Simulation summary

Cd5Mg (#189) / PBEsol / electronic density of states near the Fermi level (within about 0.4 eV) 0.270 states/eV per atom / polarization-averaged intraband plasma energy 6.493 eV / in-plane Drude plasma frequency 5.853 eV / Drude plasma frequency for light polarized along c 7.613 eV / ρ_0λ averaged over transport directions 14.28 10⁻¹⁶ Ω m² / in-plane ρλ product 16.58 10⁻¹⁶ Ω m²
WSSe, neutral sulfur-on-selenium antisite defect (S_Se) in a sheet, 36-atom cell, from the pure elements / SevenNet-l3i5 (machine-learned potential) / defect formation enthalpy ΔH_f -0.40 eV
FeSb2 (Pnnm) / PBEsol / heat of formation -0.10 eV per atom; vs experiment: formation enthalpy -15.1 kJ/mol (298 K)
CdZnSSe (P3m1), neutral Se-on-S antisite, under -1.5% of biaxial strain in the (0001) plane (on the ordered crystal's own axes), 36-atom cell / HSE06@PBE / calculated largest eigenvalue gap in the neighborhood of the Fermi level 1.698 eV / calculated HOMO-LUMO gap 1.698 eV; vs experiment: Cd0.5Zn0.5S0.5Se0.5 (wurtzite, P63mc): band gap 2.43 eV (film, 300 K, optical transmission)
α-quartz GeO2 / PBE0 / calculated bandgap energy 6.17 eV; vs experiment: band gap 6.6 eV (hexagonal, quartz type)
MnFeCo (P3m1) / SevenNet-0 (machine-learned potential) / heat of formation -0.06 eV per atom
theta-Al2O3 / PW91 / calculated bandgap energy 4.44 eV; vs experiment: band gap 7.4 eV (θ)
HfTi4N5 (I4/m), (001) surface, 4.3 Å film / PBE / mean NN distance 2.097 Å / height difference between the highest and lowest nuclei in the film 2.291 Å / minimum distance between any two atoms 2.091 Å
Ni3Co3Fe2 (#99) / EAM (force field) / K_0 160 GPa
RuCuAl2 (P4/mmm), (110) surface, 8.7 Å film / PBE / electronic density of states near the Fermi level (within about 0.2 eV) 0.442 states/eV per atom
delta-MoN (#186), antimony incorporated on the molybdenum sublattice (Sb_Mo) (site 2 of 2), 1 in 16 / PBE / substitutional energy 5.42 eV
SrCa3 (Pm-3m) / PBE / calculated density 1.911 g/cm^3 / mean NN distance 3.997 Å / average nearest-neighbor distance around Sr (CN = 12) 3.997 Å / average nearest-neighbor distance around Ca (CN = 12) 3.997 Å